Computed values

crystal; space group; case; functional; remark; result; measured
NaAgZnSiTe4; I-4; -; DFT (PBEsol); doubtful; "mean electronic dielectric constant ε∞ 8.521; static refractive index n(0) averaged over directions 2.919"; -
HfOSe; P4/nmm; -; r2SCAN meta-GGA; -; "minimum optical phonon frequency ω_min at the Γ point (imaginary modes negative) 114.5 cm⁻¹; isotropic average of the lattice thermal conductivity tensor at 300 K 8.278 W m-1 K-1; κ_lat ⊥ c at 300 K 10.53 W m-1 K-1; c-axis lattice thermal conductivity at 300 K 3.765 W m-1 K-1; Tr(κL)/3 at 300 K with zero isotopic mass variance 8.474 W m-1 K-1"; -
CoHfMoTi; P4mm; -; DFT (PBEsol); -; total magnetic moment per atom 0.03 μB/atom; -
Al4InP5; R3m; -; Hartree-Fock; -; atomic volume 22.3 Å3/atom; -
zirconium triselenide (ZrSe3); P2_1/m; +2% uniaxial strain along [010]; GFN1-xTB (tight binding); -; "strain energy per atom 2.371 meV atom⁻¹; uniaxial stress σ (positive in tension) 1.789 GPa"; -
Au2CNV4; P-3m1; -; DFT (PBEsol); without LO-TO splitting; maximum zone-center phonon frequency (no LO-TO splitting) 733 cm⁻¹; -
CdAg2I4; I-42m; -; vdW-DF3-opt2; -; atomic volume 36.4 Å3/atom; -
BaCa3S4; Cmmm; +1.5% shear strain between [001] and [100]; r2SCAN meta-GGA; -; "minimum optical phonon frequency ω_min at the Γ point (imaginary modes negative) 89.93 cm⁻¹; mean electronic dielectric constant ε∞ 4.588; static refractive index n(0) averaged over directions 2.142"; -
Mg2ScPt3; P4/mmm; -; HSE12; -; calculated energy band gap 0.00 eV; -
Ag3Al2Cu; P3m1; -; EAM (force field); -; "Hill shear modulus 30.49 GPa; Young's modulus (Voigt–Reuss–Hill average) 83.17 GPa; C11 157.9 GPa; C12 91.19 GPa; C13 67.40 GPa; C33 153.0 GPa"; -
As2Ga5InN4; P1; -; HSE06 hybrid DFT; -; calculated energy band gap 0.00 eV; -
InTi; Pmma; -; DFT-LDA; -; D(E) averaged from about 0.4 eV below to about 0.4 eV above EF 1.141 states/eV per atom; -
WC-type SeZr; -; -; DFT-LDA; -; atomic volume 19.1 Å3/atom; -
HfCoNiSi3; R3m; -; r2SCAN meta-GGA; -; atomic volume 14.4 Å3/atom; -
B2NP; I-42d; -; PET-OMAD-S (machine-learned potential); without LO-TO splitting; maximum zone-center phonon frequency (no LO-TO splitting) 924 cm⁻¹; -
Hg5SSeTe3; R3m; -; DFT-LDA; without LO-TO splitting; maximum zone-center phonon frequency (no LO-TO splitting) 253 cm⁻¹; -
AlGa2InO6; Cm; -; MACE-MPA-0+D3(BJ) (machine-learned potential); without LO-TO splitting; maximum zone-center phonon frequency (no LO-TO splitting) 710 cm⁻¹; -
Al3As2Sb; I-4m2; at 2 GPa; DFT (PBEsol); without LO-TO splitting; maximum zone-center phonon frequency (no LO-TO splitting) 376 cm⁻¹; -
lithium aluminum diselenide (LiAlSe2); P-3m1; on the lattice of LiAlS2; HSE06 hybrid DFT; -; calculated smallest valence-to-conduction band gap at the same k-point 3.699 eV; unstrained LiAlSe2 (Pna21): band gap 3.6 eV (powder, optical band gap)
Al3LaZn; I-4m2; -; DFT (PBEsol); -; compression modulus 75 GPa; -
B5N4P; Imm2; -; TPSS; -; calculated smallest valence-to-conduction band gap at the same k-point 0.453 eV; -
AgAsCsK; Ama2; -; r2SCAN+SOC; doubtful; hole conductivity effective mass (directional harmonic mean) 2.600 m_0; -
Sc2Se; I4/mmm; -; DFT-LDA; -; D(E) averaged from about 0.2 eV below to about 0.2 eV above EF 0.806 states/eV per atom; -
Li3Ti3Ir3SnSi2; Imm2; -; r2SCAN+D3(BJ)-ATM; -; "mean electronic dielectric constant ε∞ 17.01; static refractive index n(0) averaged over directions 4.125"; -
CoIrV; P6_3/mmc; +0.75% biaxial strain in the (0001) plane; DFT-LDA; -; "D(E) averaged from about 0.2 eV below to about 0.2 eV above EF 0.700 states/eV per atom; strain energy per atom 2.616 meV atom⁻¹; direction-averaged in-plane stress σip (positive for tension) 5.137 GPa"; -
BiOSe; I4/mmm; at 2 GPa; N12-SX; -; calculated smallest valence-to-conduction band gap at the same k-point 1.431 eV; -
AlO4ScZn; R3m; -2.4% uniaxial strain along [0001]; DFT-LDA; -; "strain energy per atom 4.608 meV atom⁻¹; uniaxial stress σ (positive in tension) -5.782 GPa"; -
calcium carbodiimide (CaCN2); R-3m; -; RPA@r2SCAN; -; formation energy from the elements -0.91 eV atom⁻¹; formation enthalpy -352 kJ/mol, or -0.912 eV/atom (298 K)
CdSiSr; I-4m2; -; DFT (PBEsol); -; electron-phonon resistivity at 300 K 62.4 μΩ-cm; -
CuTe2Y; P-3m1; -; PET-MAD-S 1.6 (machine-learned potential); -; atomic volume 26.0 Å3/atom; -
IrNb3Pd2; P4/mmm; -; MS0; -; atomic volume 15.8 Å3/atom; -
zinc aluminate (ZnAl2O4); Cmcm; -; MACE-MPA-0 (machine-learned potential); -; formation energy from the elements -2.60 eV atom⁻¹; ZnAl2O4 (Fd-3m): formation enthalpy -2071 kJ/mol (298 K)